When KNbMoO6 [Cm] is calculated with r²SCAN, the magnetic moment per atom is 0.00 μ_B/atom.
We ran r²SCAN on hexagonal V3Ni3BeSi2 [P-62m] and found that its magnetic moment per atom is 0.12 μ_B/atom.
When YbOCl (layered trigonal R-3m) is measured, the saturation moment per atom is 0.5667 μB (single crystal, in a saturating field, in the basal plane, 1.8 K, vibrating sample magnetometry). When YbOCl [P4/nmm] is calculated with r²SCAN, the magnetic moment per atom is 0.00 μ_B/atom.
We ran r²SCAN on monoclinic Mg3ZrTaN5 [Cm] and found that its magnetic moment per atom is 0.00 μ_B/atom.
We ran r²SCAN on trigonal Pb2MgF6 [P-3] and found that its magnetic moment per atom is 0.00 μ_B/atom.
When tetragonal Na4Sn3S8 [P-4] is calculated with r²SCAN, the magnetic moment per atom is 0.00 μ_B/atom.
When rhombohedral Fe3Ni [R-3m] is calculated with r²SCAN, the magnetic moment per atom is 2.27 μ_B/atom.
When orthorhombic Au3In2Sn4 [Imm2] is calculated with r²SCAN, the magnetic moment per atom is 0.00 μ_B/atom.
We ran r²SCAN on trigonal CdHfN2 [P3m1] and found that its magnetic moment per atom is 0.00 μ_B/atom.
We ran r²SCAN on rhombohedral Sr4FeOSe4 [R-3m] and found that its magnetic moment per atom is 0.00 μ_B/atom.
We ran r²SCAN+rVV10 on orthorhombic TlLuMg3S5 [Pmm2] and found that its magnetic moment per atom is 0.00 μ_B/atom.
When monoclinic PtPoO4 [P2_1/m] is calculated with r²SCAN+rVV10, the magnetic moment per atom is 0.00 μ_B/atom.